First-principles data

compound  symmetry  system  measured  method  remark  result
cubic Ga5MgO8  No. 216  -  -  r2SCAN  -  net magnetic moment 0.00 μB per atom
rhombohedral AlCdSSb  No. 160  -  -  r2SCAN+rVV10  -  formation energy -0.56 eV per atom
Ti4VN5  Immm  -  -  r2SCAN  -  shear modulus 195 GPa; Young's modulus 477 GPa
Pd6Cu4Au6B  Im-3m  (111) surface, slab: large  -  r2SCAN  -  adsorption energy of H2O by r2SCAN -0.44 eV; adsorption energy of NH3 by r2SCAN -1.13 eV; adsorption energy of H2O less that of NH3 by r2SCAN 0.69 eV
monoclinic Cd7Cu16GdInS8Sn7Te24  No. 8  -  -  r2SCAN+rVV10  the magnetic order is undecided  net magnetic moment 0.11 μB per atom
L21 Co2GaTa  -  -  -  r2SCAN  -  net magnetic moment 0.50 μB per atom
(102)-oriented tetragonal AlGaN2 surface  No. 122  -  -  r2SCAN+rVV10  -  surface energy 2.50 J/m²
(010)-oriented triclinic Cs7F23MgTe5 surface  No. 2  -  -  DD-RSH-CAM, as a correction to r2SCAN+rVV10  from the mean of two faces 1.5 eV apart  ionisation energy by DD-RSH-CAM 5.65 eV; electron affinity by DD-RSH-CAM 0.72 eV
tetragonal GaLiMg14S16  No. 139  -  -  HSE06  -  computed band gap 2.73 eV
Ta2Si3As  Pmma  (001) surface, slab: large  -  r2SCAN  -  adsorption energy of H by r2SCAN -0.42 eV; adsorption energy of S by r2SCAN -1.19 eV; adsorption energy of H less that of S by r2SCAN 0.77 eV
orthorhombic Ba6Cu4InO10Sc3Se4  No. 38  -  -  HSE06  -  computed band gap with spin-orbit coupling 2.56 eV
orthorhombic Bi2KLaO5  No. 62  -  -  r2SCAN  -  computed band gap 2.47 eV
orthorhombic AgGaTe3Zn  No. 20  point defect H_i  -  r2SCAN+rVV10, against HSE06's band edges  -  defect's donor level, below the conduction-band bottom 0.72 eV; defect's acceptor level, above the valence-band top 0.74 eV; defect's deepest level, from the nearer band edge 0.72 eV; formation energy of interstitial H⁺ at the valence-band top 1.20 eV
(010)-oriented olivine-type Ca2S4Sn surface  -  -  -  r2SCAN+rVV10  -  surface energy 0.66 J/m²
tetragonal F2O2SnTh  No. 99  -  -  optB86b-vdW  -  net magnetic moment 0.00 μB per atom
monoclinic Na3OSb  No. 4  point defect H_i  -  the study of a defect (r2SCAN+rVV10, against HSE06's band edges)  -  defect's formation energy in mid-gap, under the growth that favours it 1.25 eV
orthorhombic La2O12W3  No. 60  -  -  HSE06 (on a learned potential's structures, which DFT didn't relax again where its forces were small, with any size correction from that potential's own relaxations, and in HSE06's lattice)  -  migration barrier for interstitial Cu along the easiest path, by HSE06 0.44 eV
triclinic AlAs2GaO8  No. 2  -  -  r2SCAN  -  net magnetic moment 0.00 μB per atom
KNaBaO2  P-3m1  -  -  r2SCAN+rVV10  -  net magnetic moment 0.00 μB per atom
Zr2CN  R-3m  -  -  PBEsol  -  mean surface energy of the equilibrium shape 1.65 J/m²; share of the equilibrium shape on its main form of face 100 %; flatness of the equilibrium shape 1; elongation of the equilibrium shape 1; sphericity of the equilibrium shape 0.81; formation energy of a 5 nm particle -1.282 eV per atom
tetragonal CuK2P4Ru3  No. 115  -  -  r2SCAN  -  density 4.68 g/cm³; energy above competing phases 51 meV/atom; cohesive energy 4.40 eV/atom; states at Fermi level 0.40 per eV per atom
orthorhombic AgCr2F7  No. 74  -  -  r2SCAN  -  largest atomic moment 2.38 μB; magnetisation 0.00 T; lead of parallel spins over the best other order -11 meV per magnetic atom
CdIn2GeP4  I-4  -  -  r2SCAN+rVV10  -  bulk modulus 73 GPa
cristobalite-type NOP  No. 24  -  NOP (alloy, I-42d): formation enthalpy = -371.7 kJ/mol (298 K, high-temperature solution calorimetry in sodium molybdate melt)  r2SCAN  -  formation energy -1.28 eV per atom
(132)-oriented monoclinic Bi6La12NiSe5 surface  No. 12  -  -  RPBE  -  adsorption energy of N by RPBE -1.74 eV
tetragonal CdHgTe4Zn2  No. 82  -  -  G0W0 with spin-orbit coupling  -  computed band gap 1.31 eV
monoclinic AlAs2Ca2CuSe  No. 10  -  -  DD-r2SCANH with spin-orbit coupling  -  excess of the least direct gap over the band gap by DD-r2SCANH 0.00 eV
monoclinic Al2SeTe2  No. 9  -  -  r2SCAN+rVV10  -  bulk modulus 30 GPa
LiBiS2  Fd-3m  -  -  a fit to the RPA's screening (on r2SCAN's bands)  -  inverse range of the screening 1.22 Å⁻¹
trigonal Ca6O9Y2  No. 162  -  -  r2SCAN  -  shear modulus 70 GPa; Young's modulus 172 GPa
HgZnSe2  Pna21  -  -  r2SCAN+rVV10  -  net magnetic moment 0.00 μB per atom
chalcopyrite P2SiZn  No. 122  -  -  HSE06  -  net magnetic moment 0.00 μB per atom